First-principles data

TlMgCl3 [P63/mmc] by r²SCAN+rVV10 => average volume per atom 24.4 Å³ per atom
ScZrB₂C [R3m, No. 160] by r²SCAN => average volume per atom 11.4 Å³ per atom
ordered TlI₀.₂₅Cl₀.₇₅ [Im3̄m, No. 229] by r²SCAN+rVV10 => average volume per atom 30.0 Å³ per atom
Ca₂TiO₄ [Pbca, No. 61] by r²SCAN => average volume per atom 12.4 Å³ per atom
LuSc2Tc [Fm-3m] by r²SCAN+rVV10 => average volume per atom 20.2 Å³ per atom
CaAuZnP2 [P3m1] by PBEsol => average volume per atom 19.1 Å³ per atom
Ba₃PtHg [I4mm, No. 107] by r²SCAN => average volume per atom 38.0 Å³ per atom
Li₂Ni₂TiO₅ [P1̄, No. 2] by r²SCAN+U => average volume per atom 9.0 Å³ per atom
Cs₂HgPdI₆ [I4/mmm, No. 139] by r²SCAN+rVV10 => average volume per atom 40.7 Å³ per atom
Li₁₃Sn₅ [P3̄m1, No. 164] by r²SCAN => average volume per atom 18.0 Å³ per atom; vs observed: volume = 18.20 Å³/atom (diffraction)
SrAl₅ [P6/mmm, No. 191] by PBE => average volume per atom 21.0 Å³ per atom
LiSr₂CuP₂ [Pmmn, No. 59] by r²SCAN => average volume per atom 21.4 Å³ per atom
Ag₃F₂ [Immm, No. 71] by r²SCAN => average volume per atom 14.3 Å³ per atom
ordered SrGeSe₀.₂₅S₁.₇₅ [P2₁, No. 4] by r²SCAN+rVV10 => average volume per atom 23.9 Å³ per atom
Hf₂CAs [P6₃/mmc, No. 194] by r²SCAN => average volume per atom 15.8 Å³ per atom
Cs2CaSnO4 [I-4] by r²SCAN => average volume per atom 22.2 Å³ per atom
PbLa₂Mo₄O₁₆ [C2, No. 5] by r²SCAN => average volume per atom 15.0 Å³ per atom
In₅Sb [Cmmm, No. 65] by r²SCAN+rVV10 => average volume per atom 26.4 Å³ per atom
LuYCu₂Sn₂ [P3m1, No. 156] by r²SCAN => average volume per atom 20.9 Å³ per atom
NaLi₄CuN₂ [Immm, No. 71] by r²SCAN => average volume per atom 11.6 Å³ per atom
Cs₂Li₂ZrTe₄ [C2/m, No. 12] by PBEsol => average volume per atom 32.2 Å³ per atom
YCoSn [Pnma, No. 62] by r²SCAN => average volume per atom 21.1 Å³ per atom
BaPd₃Tl₂ [P6mm, No. 183] by r²SCAN => average volume per atom 22.8 Å³ per atom
Ta2O5 [I4/mmm] by r²SCAN => average volume per atom 14.2 Å³ per atom; vs observed: Ta2O5 (Pmmm): volume = 12.73 Å³/atom (diffraction)